Calculated properties

La2HfZrN2O4 in #5; DFT-r2SCAN; mean atomic volume 14.0 Å³ per atom
Li2LaInO4 in #121; HSEsol; mean atomic volume 12.1 Å³ per atom
GaAlN2 in #123; PET-OMat-S (machine-learned potential); wavenumber of the lowest-lying optical phonon at the Brillouin zone centre (negative if imaginary) 220.3 1/cm
RuIr2 in #139; rSCAN; calculated band gap Eg 0.00 eV
Sn2GePb2 in #166; DFT-PBEsol; compression modulus 39 GPa
Cd2Zr2Zn in I4/mmm; DFT-PBEsol; out-of-plane (c-axis) ρλ product 44.23 10⁻¹⁶ Ω m²
PNSe in #24; DFT-r2SCAN; ΔHf -0.09 eV atom⁻¹
LiH4WNS4 in I-4; r2SCAN+D3(BJ); calculated minimum direct band gap 2.232 eV
HfCu3S4 in #215, cell parameters taken from HfAg3S4; DFT-PBEsol; wavenumber of the lowest-lying optical phonon at the Brillouin zone centre (negative if imaginary) -84.60 1/cm
TiNiGe in #129; DFT-PBEsol; ΔHf -0.70 eV atom⁻¹
MgYAlPb2 in #156; DFT-HSE06; DOS within ~0.2 eV of EF 0.141 states/eV per atom; shear modulus (VRH average) 28.01 GPa; polycrystalline Young's modulus (Hill) 71.34 GPa; C11 91.04 GPa; C12 38.91 GPa; C13 30.26 GPa
Al2Sn3SiO11 in #1; SevenNet-0+D3(BJ) (machine-learned potential); shear modulus (VRH average) 17.94 GPa; polycrystalline Young's modulus (Hill) 46.44 GPa; maximum phonon frequency at Γ (simulation cell) 930.5 1/cm; νH 0.294
Sc2ZrN2 in #71; DFT-PBEsol; DOS within ~0.4 eV of EF 0.477 states/eV per atom
Be2Hg2STe3 in #25, -3% isotropic strain within the (001) plane; DFT-PBEsol (remark: without LO-TO splitting); highest optical phonon frequency at Γ 510 1/cm
InGa3NAs3 in Amm2; DFT-r2SCAN; volumetric mass density 5.562 g/cc; avg. NN distance rNN 2.286 Å; cell parameter a 3.893 Å; lattice parameter b 7.822 Å; lattice parameter c 11.03 Å; ⟨dNN⟩ (N site, 4-fold coordination) 2.156 Å
MgBePb2As4 in #82; DFT-r2SCAN (remark: doubtful: the gap is so narrow that the bands may be crossed or inverted); calculated minimum direct band gap 0.056 eV
AgCuCdGeS4 in #82; DFT-PBEsol; C33 86.74 GPa; C44 31.54 GPa; maximum phonon frequency at Γ (simulation cell) 362.2 1/cm; νH 0.358; vL (polycrystal) 4.627 km/s; polycrystalline transverse sound velocity 2.176 km/s
Be2SnGeAs4 in #82, +1% isotropic strain within the (001) plane; DFT-HSE06 (remark: without LO-TO splitting); highest optical phonon frequency at Γ 543 1/cm
La2RuAgC in #123; DFT-PBEsol; C33 334.6 GPa; C44 19.16 GPa; Drude ħω_p (rms average over x, y and z) 4.335 eV; in-plane Drude plasma frequency 3.727 eV; intraband plasma frequency ωp (E ∥ c) 5.347 eV; ρ0λ averaged over transport directions 15.03 10⁻¹⁶ Ω m²
MgZnS2 in #122, pressurized to 1 GPa; DFT-r2SCAN; cell parameter a 5.512 Å; lattice parameter c 10.95 Å; volumetric mass density 3.069 g/cc; avg. NN distance rNN 2.358 Å; shortest Zn nearest-neighbour distance 2.334 Å; first-shell Zn bond distance (max.) 2.334 Å
SnGeSe4 in #12, -1.5% isotropic strain within the (100) plane; N12-SX; calculated band gap Eg 0.71 eV
Ca2Sc2O5 in #123; BLYP; wavenumber of the lowest-lying optical phonon at the Brillouin zone centre (negative if imaginary) -138.8 1/cm; average high-frequency dielectric constant 4.289; static refractive index n(0) averaged over directions 2.071; extraordinary minus ordinary refractive index -0.073
Cu3Si2 in #166, +1.12% shear, axes [0001] and [1-100]; DFT-r2SCAN; DOS within ~0.2 eV of EF 0.250 states/eV per atom; E(ε) − E(0) 0.315 meV per atom; shear stress τ 0.731 GPa
Au4Cu2Ga in #139; DFT-PBEsol; mean atomic volume 16.1 Å³ per atom
Rb2PdF2Br2 in Pmm2, on the lattice of Rb2PdF2Cl2; evGW@r2SCAN; calculated minimum direct band gap 4.985 eV
MgNiP in #129; DFT (LDA) (remark: without LO-TO splitting); highest optical phonon frequency at Γ 366 1/cm
AgCuHgSnS4 in #82; DFT-PBEsol; ΔHf -0.30 eV atom⁻¹
manganese gallium selenide in #121; MGGAC; maximum spin magnetic moment on a single atom 4.393 μ_B [measured: MnGa2Se4 (I-4): ordered moment 4.8 μB (for Mn, neutron powder diffraction at 4.2 and 3 K)]
MgBeGe2As4 in #82; MACE-MPA-0 (machine-learned potential); ΔHf -0.19 eV atom⁻¹
InGa4N5 in #44, cell parameters taken from InAl4N5; vdW-DF-cx; calculated minimum direct band gap 1.478 eV [measured: In0.20Ga0.80N (alloy, P63mc): band gap 2.4 eV (film, 298 K, n-type, corrected for Fermi energy using interpolated electron mass, resonant Raman scattering)]
Be2Zn3SSe4 in #160; DFT-PBEsol; mean atomic volume 19.5 Å³ per atom
NbVS5 in P21/m; r2SCAN+D3(BJ); mean atomic volume 21.7 Å³ per atom